{"compound": "InGa3NAs3", "space_group": "Pm", "method": "WC", "volume [Å³ per atom]": 21.0}
{"compound": "zinc-blende indium nitride", "system": "[111] axis strained uniaxially by +1.2%", "experimental value": "unstrained InN (P63mc): volume 15.39 Å³/atom (diffraction)", "method": "PBEsol", "volume [Å³ per atom]": 15.6}
{"compound": "Rb5TlC2O6F2", "space_group": "Pm", "method": "HSE06", "volume [Å³ per atom]": 19.5}
{"compound": "BaBO3", "space_group": "P1", "system": "at 3 GPa", "method": "PBEsol", "volume [Å³ per atom]": 14.1}
{"compound": "KNa2Au3SbP", "space_group": "R3m", "system": "(0001) in-plane biaxial strain of +0.8%", "method": "r2SCAN", "volume [Å³ per atom]": 25.2}
{"compound": "CdSnAsSb", "space_group": "Cc", "method": "optB88-vdW", "volume [Å³ per atom]": 33.2}
{"compound": "La2AsSb", "space_group": "P4/mmm", "method": "r2SCAN", "volume [Å³ per atom]": 32.7}
{"compound": "fluorite-type strontium chloride", "space_group": "Fm-3m", "experimental value": "volume 28.30 Å³/atom (diffraction)", "method": "mBEEF", "volume [Å³ per atom]": 29.4}